First-principles data

Within DFT-LDA, KAlSe2 in I-42d, No. 122 (under 2 GPa pressure) is found to have a mean atomic volume of 24.9 A^3/atom.
Within DFT (PBEsol), VO2 in Pa-3 is found to have a mean atomic volume of 8.9 A^3/atom. In experiments on VO2 (P21/c), the volume is 9.79 Å³/atom (diffraction).
LaNiAl in C2/m was studied in r2SCAN meta-GGA, where its mean atomic volume equals 20.9 A^3/atom.
HfZrZn2Ga4 in I4/mmm (+1% biaxial strain in the (110) plane) was studied in DFT (PBEsol), where its mean atomic volume equals 16.3 A^3/atom.
Within PET-MAD-S 1.6 (machine-learned potential), In2SbAsS6Se2 in P1, No. 1 is found to have a mean atomic volume of 28.6 A^3/atom.
In2PAs in P3m1, No. 156 was studied in GFN1-xTB (tight binding), where its mean atomic volume equals 27.3 A^3/atom.
SeO3 in P-421c, No. 114 was studied in rev-vdW-DF2, where its mean atomic volume equals 15.3 A^3/atom. In the lab, SeO3 (P-421c) shows a volume of 15.32 Å³/atom (diffraction).
PbHg3SSe3 in P3m1, No. 156 ((0001) in-plane biaxial strain of -4.5%) was studied in HSE06 hybrid DFT, where its mean atomic volume equals 29.2 A^3/atom.
Within PET-OMat-S (machine-learned potential), ThMn12-type LaFe12 is found to have a mean atomic volume of 13.3 A^3/atom.
Within r2SCAN meta-GGA, ScAu4Sn in F-43m is found to have a mean atomic volume of 19.9 A^3/atom.
Cs2YScO4 in P-3m1, No. 164 was studied in DFT (PBEsol), where its mean atomic volume equals 16.9 A^3/atom.
Li2UO4 in Cmmm, No. 65 was studied in DFT (PBEsol), where its mean atomic volume equals 12.7 A^3/atom. In the lab, Li2UO4 (Pnma) shows a volume of 11.73 Å³/atom (diffraction).
Within DFT (PBEsol), Nb3Co2NiSi3 in P3m1 (+1% uniaxial strain along [0001]) is found to have a mean atomic volume of 14.9 A^3/atom.
LaFe2Ga in P63/mmc, No. 194 was studied in PET-OMat-S (machine-learned potential), where its mean atomic volume equals 19.3 A^3/atom.
Within DFT-LDA, NiGeSe2 in P4/nmm, No. 129 is found to have a mean atomic volume of 19.5 A^3/atom.
SrCu2O4 in I41/a was studied in DFT (PBEsol), where its mean atomic volume equals 11.9 A^3/atom.
Within MACE-MPA-0 (machine-learned potential), Mo3Se2S2 in C2/m, No. 12 is found to have a mean atomic volume of 17.5 A^3/atom.
Ru3Ge in P63/mmc, No. 194 was studied in DFT (PBEsol), where its mean atomic volume equals 13.6 A^3/atom.
Sr2HfO4 in I4/mmm, No. 139 (under 15 GPa pressure) was studied in DFT (PBEsol), where its mean atomic volume equals 13.7 A^3/atom.
Bi2TeI in R-3m, No. 166 ((0001) in-plane biaxial strain of -0.8%) was studied in r²SCAN+D3(BJ), where its mean atomic volume equals 38.1 A^3/atom.
LiAg2TaSe4 in I-4 (-4.5% uniaxial strain along [100]) was studied in r2SCAN meta-GGA, where its mean atomic volume equals 25.8 A^3/atom.
Within HSE06 hybrid DFT, α-ThSi2-type LaSi2 in I41/amd is found to have a mean atomic volume of 21.6 A^3/atom.
CaZrN2 in R-3m was studied in r2SCAN meta-GGA, where its mean atomic volume equals 13.3 A^3/atom.
Within DFT (PBEsol), Pd6Se in R-3m, No. 166 is found to have a mean atomic volume of 14.9 A^3/atom.